crystal  space group  system  theory  remark  result  experimental value
TiSn3S3Se5  Pm  -  PET-OMat-S+D3(BJ) (machine-learned potential)  -  bulk modulus 35 GPa  -
ordered Cd0.5Hg0.5S0.75Se0.25  P3m1  -  PBE0  -  calculated smallest direct gap 1.287 eV  -
ordered Si0.5Ge0.5  F-43m  on the lattice of SiSn  r2SCAN meta-GGA  -  longitudinal speed of sound in a polycrystal 4.941 km/s; transverse speed of sound in a polycrystal 3.666 km/s; elastic Debye temperature 390.6 K  -
Hf3S5Te  -  sheet, +3% biaxial strain in its plane  DFT (PBE)  doubtful  energy relative to the unstrained cell 17.21 meV/atom  -
Ti3Ni3Ga2B  Amm2  -  SevenNet-l3i5 (machine-learned potential)  doubtful: it relaxed to a cell whose proportions differ from the given one's by over 8%  formation energy -0.38 eV/atom  -
RhCuAl2  P4/mmm  +2% biaxial strain in the (001) plane  PET-OMAD-S (machine-learned potential)  -  lowest optical phonon at the zone centre (negative if imaginary) 132.4 cm⁻¹  -
InP  P6_3mc  on the lattice of InAs  DFT (PBE)  -  elastic constant C44 24.21 GPa; Poisson's ratio (Hill average) 0.169; longitudinal speed of sound in a polycrystal 4.132 km/s; transverse speed of sound in a polycrystal 2.609 km/s; elastic Debye temperature 276.2 K  InP (zincblende, F-43m): Poisson's ratio 0.37 (single crystal, 300 K, stress and strain within (111) plane, derived from measured elastic constants, ultrasound velocity); unstrained InP (cubic, F-43m): Debye temperature 420 K (300 K); unstrained InP (zincblende, F-43m): longitudinal speed of sound 5.13 km/s (300 K), transverse speed of sound 3.1 km/s (300 K)
VOCl  Pmmn  +1.5% biaxial strain in the (001) plane  r2SCAN+D3(BJ)  -  lowest optical phonon at the zone centre (negative if imaginary) -508.7 cm⁻¹  -
B2 FeCo  Pm-3m  -  DFT-LDA  -  magnetic moment 2.23 μB/atom  saturation moment per atom 2.5 μB (0 K)
ordered Mg0.5Cd0.5CoO2  Pm  -  MACE-MPA-0 (machine-learned potential)  -  bulk modulus 117 GPa  -
NbW3Se8  Imm2  -1.5% uniaxial strain along [001]  optB88-vdW  doubtful  density of states within about 0.4 eV of the Fermi level 0.269 states/eV per atom  -
scheelite-type NaO4I  I41/a  +3% biaxial strain in the (001) plane, other dimensions held  DFT (PBE)  without LO-TO splitting  highest zone-center phonon 793 cm-1  unstrained NaO4I (I41/a): highest zone-centre phonon 847.3 cm⁻¹ (powder, 293 K, Raman)
WSiC2  P3m1  +1% uniaxial strain along [11-20]  DFT (PBEsol)  -  volume 11.5 Å³/atom  -
ScV2N2I  P-6m2  -  AM05  -  formation energy -0.90 eV/atom  -
HfTi3O8  P2  +1% biaxial strain in the (001) plane  GFN1-xTB (tight binding)  doubtful  electron effective mass 4.45 m_e  -
Pb4Sb2O  I4/mmm  -  DFT (PBEsol)  -  volume 27.6 Å³/atom  -
ordered Cd0.5Zn0.5Se  P-4m2  on the lattice of CdZnS2  HSE06 hybrid DFT  -  calculated band gap 2.18 eV  unstrained Cd0.5Zn0.5Se (alloy, F-43m): band gap 2.1 eV (experimental value quoted from Adachi's 2009 compilation)
ordered Al0.5Ga0.5N  P4/mmm  -  PBE+D3(BJ)  -  static dielectric constant 30.2  -
cubic CaTiO3  -  at 3 GPa  DFT-LDA  -  lowest optical phonon at the zone centre (negative if imaginary) -141.9 cm⁻¹  -
CrVO3  R3c  -  r2SCAN meta-GGA  -  magnetic moment 0.20 μB/atom  -
ZrSnHf2Si2O12  C2  -2% uniaxial strain along [010]  PET-OMAD-S (machine-learned potential)  -  volume 20.2 Å³/atom  -
MgCd3Zn4O8  Pm  +0.75% uniaxial strain along [001]  MACE-MPA-0 (machine-learned potential)  -  energy relative to the unstrained cell 0.282 meV/atom; uniaxial stress, positive in tension 0.873 GPa  -
Ni3MnGeO7  P63  -  PBE+U  -  largest spin moment on one atom 3.090 μB  -
Na2GaBC2  P-6m2  -  SevenNet-0 (machine-learned potential)  -  lowest optical phonon at the zone centre (negative if imaginary) -183.4 cm⁻¹  -
Bi2O2S  R3m  -  PW91  -  calculated smallest direct gap 1.540 eV  -
ordered BaZr0.5Ti0.5O3  Fm-3m  -  DFT (PBE)  without LO-TO splitting  highest zone-center phonon 749 cm-1  -
Cd2MgSSe2  I-4m2  -  SevenNet-l3i5 (machine-learned potential)  -  elastic constant C44 22.87 GPa; Poisson's ratio (Hill average) 0.344; longitudinal speed of sound in a polycrystal 3.988 km/s; transverse speed of sound in a polycrystal 1.946 km/s; elastic Debye temperature 215.0 K  -
ordered Sc0.6In0.2Ga0.2N  Cm  -  DFT (PBEsol)  -  shortest distance from Sc to its first shell of neighbours 2.177 Å; longest distance from Sc to its first shell of neighbours 2.276 Å  -
WSbF  P-6m2  -  rev-vdW-DF2  -  volume 18.0 Å³/atom  -
La2ScFeO6  P4/mmm  at 6 GPa  PET-OMat-S (machine-learned potential)  -  volume 12.1 Å³/atom  -
CoNiSi2  Pmm2  -  PET-OMat-S (machine-learned potential)  -  volume 11.4 Å³/atom  -
Si4Ge3C  P-43m  +1% biaxial strain in the (111) plane  PET-OMat-S (machine-learned potential)  -  energy relative to the unstrained cell 2.307 meV/atom; mean in-plane stress, positive in tension 1.857 GPa  -